Simulation summary

Formula; Method; Formation energy per atom [eV per atom]; lab value
CuAl2-type NiZr2; r2SCAN; -0.3; formation enthalpy = -112 kJ/mol, or -0.386 eV/atom (powder, calorimetry)